KBiW₂O₈ (C2/c, no. 15)
functional: r²SCAN
theoretical band gap: 3.10 eV

YAs₁₅O₂₄ (Pm, no. 6)
functional: r²SCAN
theoretical band gap: 2.65 eV

Pb₃Ti₂O₇ (I4/mmm, no. 139)
functional: HSE06
theoretical band gap: 2.65 eV

Sc₂GaP (Cmcm, no. 63)
functional: HSE06
theoretical band gap: 0.00 eV

Ti₉C₂N₄ (P3̄c1, no. 165)
functional: r²SCAN
theoretical band gap: 0.00 eV

Be₃₅MoO₃₆ (P3m1, no. 156)
functional: r²SCAN0
theoretical band gap: 3.69 eV

K₂AgF₄ (P2₁/c, no. 14)
functional: HSE06
theoretical band gap: 2.39 eV

Sc₂Te₅O₁₃ (P1̄, no. 2)
functional: HSE06
theoretical band gap: 4.12 eV

zircon-type YAsO4 (I41/amd)
functional: HSE06
theoretical band gap: 6.11 eV

cubic Sr₂Si
functional: HSE06
theoretical band gap: 0.77 eV

Ba₇SrRu₁₆O₄₈ (P3̄1m, no. 162)
functional: HSE06
theoretical band gap: 2.30 eV

CaPbTi₂O₆ (Amm2, no. 38)
functional: G0W0 with spin-orbit coupling
theoretical band gap: 4.28 eV

TiSe₅ (Cmcm, no. 63)
functional: r²SCAN+D4
remark: without spin-orbit coupling
theoretical band gap: 0.00 eV

Ti₄GaN₂ (Cmcm, no. 63)
functional: HSE06
theoretical band gap: 0.00 eV

AuBr₃ (P2₁/c, no. 14)
functional: HSE06
theoretical band gap: 1.58 eV

Sb2Se2S (R-3m)
functional: HSE06
theoretical band gap: 0.16 eV
observed: Sb2Se2S (alloy, Pnma): band gap 1.25 eV (nanostructure, optical absorption)

Co₄ZnSi₃ (R3, no. 146)
functional: r²SCAN
theoretical band gap: 0.00 eV

BaCa2Si3O9 (P-1)
functional: r²SCAN
theoretical band gap: 5.49 eV

Y₂Rh₂Ga (Immm, no. 71)
functional: r²SCAN
theoretical band gap: 0.00 eV

Sc₂₃Al₄₀PO₉₆ (C222, no. 21)
functional: r²SCAN
theoretical band gap: 3.65 eV

HgAu₂GeSeS₃ (Cm, no. 8)
functional: HSE06
theoretical band gap: 1.15 eV

chalcopyrite AgInSe₂ (I4̄2d, no. 122)
functional: r²SCAN
theoretical band gap: 0.39 eV
observed: band gap 1.18 eV

Ba₂Bi₂O₅ (P2₁/c, no. 14)
functional: r²SCAN+rVV10
theoretical band gap: 2.18 eV

AgInW₂O₈ (P2/c, no. 13)
functional: DD-r²SCANH with spin-orbit coupling
theoretical band gap: 3.96 eV
observed: AgInW2O8 (P2/c): band gap 3.12 eV (nanostructure, UV-vis diffuse reflectance)